TaMoC2 in No. 164 by DFT-PBEsol => elastic Debye temperature 630.2 K
TiSiO4 in No. 119 by DFT-PBEsol => elastic Debye temperature 456.3 K
fcc Ca in Fm-3m by DFT-PBEsol => elastic Debye temperature 216.5 K; vs measured: Debye temperature 230 K (compiled low-temperature limit)
BaAlGe in No. 187 by DFT-r2SCAN => elastic Debye temperature 307.4 K
fcc Cu by DFT-r2SCAN => elastic Debye temperature 371.0 K; vs measured: Debye temperature 343 K (calorimetric, low temperature)
In3PSb2 in Imm2 by DFT (LDA) => elastic Debye temperature 226.7 K
GeSi7 in R3m by DFT-PBEsol => elastic Debye temperature 567.6 K
PdPtGe in I-4m2 by DFT-r2SCAN => elastic Debye temperature 245.7 K
NbCo2Al in No. 123 by DFT-PBEsol => elastic Debye temperature 509.6 K
BAlP2 in No. 156 by DFT-PBEsol => elastic Debye temperature 687.6 K
AgAl in No. 141 by DFT-PBEsol => elastic Debye temperature 189.1 K
AlVC2 in No. 166 by DFT-PBEsol => elastic Debye temperature 907.7 K
In2BP2As in No. 119 by DFT (LDA) => elastic Debye temperature 317.3 K
Au in Fm-3m by DFT-r2SCAN => elastic Debye temperature 129.4 K; vs measured: Debye temperature 170 K (fcc, 298 K)
hcp Sc in No. 194 by DFT-PBEsol => elastic Debye temperature 379.4 K; vs measured: Debye temperature 360 K (compiled low-temperature limit)
YPS4 in No. 82 by DFT-PBEsol => elastic Debye temperature 276.0 K